We ran PBE+D3(BJ) on AgPS<sub>3</sub> in C2/m, monoclinic (remark: doubtful) and found that its harmonic mean of the directional hole effective masses is 0.968 m_e.

When a 2D sheet of ordered In<sub>0.5</sub>Ga<sub>0.5</sub>O in R3m, rhombohedral (2 layers) is calculated with PBE+D3(BJ) (remark: doubtful: the gap is so narrow that the bands may be inverted), the harmonic mean of the directional hole effective masses is 3.053 m_e.

We ran PBE on Li<sub>3</sub>SbSe<sub>3</sub> in R-3, rhombohedral and found that its harmonic mean of the directional hole effective masses is 1.095 m_e.

We ran r²SCAN+D3(BJ) on Sn2SeS3 in P-3m1 (remark: doubtful) and found that its harmonic mean of the directional hole effective masses is 1.928 m_e.

When a 2D sheet of orthorhombic SeSn in Pnma, orthorhombic (3 layers) is calculated with LAK (remark: doubtful), the harmonic mean of the directional hole effective masses is 0.270 m_e.

When YAlO3 in P3m1 is calculated with r²SCAN, the harmonic mean of the directional hole effective masses is 1.334 m_e.

When rhombohedral BiAlO3 in R3c is calculated with LDA, the harmonic mean of the directional hole effective masses is 1.935 m_e.

We ran WC on CdGa<sub>2</sub>O<sub>4</sub> in R3m, rhombohedral (remark: doubtful) and found that its harmonic mean of the directional hole effective masses is 2.518 m_e.

We ran LDA on HgZnS2 in P3m1 and found that its harmonic mean of the directional hole effective masses is 0.181 m_e.

We ran LDA on Br<sub>4</sub>Zr in P2/c, monoclinic (remark: doubtful) and found that its harmonic mean of the directional hole effective masses is 1.151 m_e.

When GaIn<sub>2</sub>O<sub>6</sub>Sc in R3, rhombohedral is calculated with r²SCAN, the harmonic mean of the directional hole effective masses is 1.931 m_e.

When BaO<sub>2</sub>Sn in P2<sub>1</sub>/c, monoclinic is calculated with PBEsol, the harmonic mean of the directional hole effective masses is 0.767 m_e, the G<sub>H</sub> is 26.23 GPa and the VRH Young's modulus is 67.97 GPa.

When GeO<sub>4</sub>Zr in Cmmm, orthorhombic is calculated with PBE, the harmonic mean of the directional hole effective masses is 1.734 m_e.

When ordered AgAl<sub>0.5</sub>Ga<sub>0.5</sub>Te<sub>2</sub> in I-4, tetragonal is calculated with PBE, the harmonic mean of the directional hole effective masses is 0.159 m_e, the G<sub>H</sub> is 16.71 GPa, the VRH Young's modulus is 44.21 GPa, the maximum phonon frequency at Γ (simulation cell) is 286.4 cm^-1, the enthalpy of mixing ΔH<sub>mix</sub> from the I-42d end members AgAlTe<sub>2</sub> and AgGaTe<sub>2</sub> is 0.811 meV atom⁻¹ and the polycrystalline Poisson's ratio ν (Hill average) is 0.323.

When AlO<sub>3</sub>Sc in R3c, rhombohedral is calculated with PBE, the harmonic mean of the directional hole effective masses is 1.109 m_e, the G<sub>H</sub> is 98.44 GPa, the VRH Young's modulus is 249.5 GPa, the c<sub>11</sub> is 363.2 GPa and the c<sub>12</sub> is 163.7 GPa. Measurements on AlO3Sc (perovskite, Pnma) find a shear modulus of 140 GPa (isotropic aggregate).

We ran LDA on ordered MgSi<sub>0.5</sub>Ge<sub>0.5</sub>O<sub>3</sub> in R3, rhombohedral (remark: doubtful) and found that its harmonic mean of the directional hole effective masses is 2.186 m_e.

When 3R-S<sub>2</sub>W in R3m, rhombohedral is calculated with rev-vdW-DF2, the harmonic mean of the directional hole effective masses is 0.682 m_e. Experiment gives S2W (single layer, P63/mmc) a hole mass of 0.39 m_e (monolayer, film, 300 K, parabolic fit of ARPES bands).

We ran TPSS on 3R-MoSe<sub>2</sub> and found that its harmonic mean of the directional hole effective masses is 0.864 m_e. As measured, MoSe2 (P63/mmc) has a hole mass of 0.6 m_e (monolayer, 80 K, micro-ARPES).

When Al<sub>4</sub>Bi<sub>2</sub>LaO<sub>12</sub>Sc in P-42m, tetragonal is calculated with LDA, the harmonic mean of the directional hole effective masses is 2.491 m_e.

When Sn3SiO8 in P2 is calculated with PBE+D3 (remark: doubtful), the harmonic mean of the directional hole effective masses is 2.258 m_e.

When a 2D sheet of SSe<sub>3</sub>SnZr in Cm, monoclinic (1 layer) is calculated with LDA, the harmonic mean of the directional hole effective masses is 0.276 m_e.

When ScInAl2N4 in R-3m is calculated with rev-vdW-DF2, the harmonic mean of the directional hole effective masses is 0.682 m_e.

We ran r²SCAN+D3(BJ) on ordered Cd<sub>0.6</sub>Zn<sub>0.4</sub>S<sub>0.6</sub>Se<sub>0.4</sub> in R3m, rhombohedral and found that its harmonic mean of the directional hole effective masses is 0.416 m_e.

When a 2D sheet of ordered InSe<sub>0.5</sub>S<sub>0.5</sub> in P3m1, trigonal (1 layer) is calculated with GLLB-SC, the harmonic mean of the directional hole effective masses is 4.440 m_e.